DFT results

crystal; space group; case; functional; remark; result; experiment
rock salt ZrN; Fm-3m; -; LDA; -; "mean density of states in a window of roughly ±0.2 eV centred on EF 0.314 states/eV per atom; ⟨vF⟩ 10.72 10⁵ m/s; polycrystalline shear modulus in the Voigt-Reuss-Hill approximation 170.7 GPa; Young's modulus E in the Hill approximation 427.6 GPa; elastic constant C11 629.1 GPa; elastic constant C12 117.4 GPa"; shear modulus 153 GPa (rock salt, average shear modulus), Young's modulus 510 GPa (fcc), C11 471 GPa (rock salt), C12 88 GPa (295 K, neutron scattering)
monoclinic Ti3VB4; Pm; biaxial ε∥ = +2%, (001) plane; PBE; -; "mean density of states in a window of roughly ±0.2 eV centred on EF 0.527 states/eV per atom; strain energy per atom 12.31 meV atom⁻¹; mean in-plane normal stress in the tension-positive convention 9.313 GPa"; -
hexagonal AgAu4Pd; P-6m2; at 9 GPa; PBEsol; doubtful; mean density of states in a window of roughly ±0.2 eV centred on EF 0.328 states/eV per atom; -
Ni6MgAlC2; P4/mmm; at 10 GPa; AM05; -; mean density of states in a window of roughly ±0.2 eV centred on EF 0.505 states/eV per atom; -
hcp Sc; -; -; PBE; -; mean density of states in a window of roughly ±0.2 eV centred on EF 2.018 states/eV per atom; -
tetragonal TiTaCo6; P4/mmm; biaxial ε∥ = +4.5%, (100) plane; PBEsol; -; "mean density of states in a window of roughly ±0.2 eV centred on EF 1.108 states/eV per atom; spin polarization near the Fermi level -75.32 %; maximum local spin moment 1.131 μ_B"; -
SrAg2Ga; R-3m; -; PBE+D3(BJ); -; "mean density of states in a window of roughly ±0.2 eV centred on EF 0.510 states/eV per atom; ⟨vF⟩ 6.796 10⁵ m/s"; -
orthorhombic CdZnSSe; Amm2; -; LDA; -; "mean density of states in a window of roughly ±0.2 eV centred on EF 0.234 states/eV per atom; ⟨vF⟩ 4.587 10⁵ m/s"; -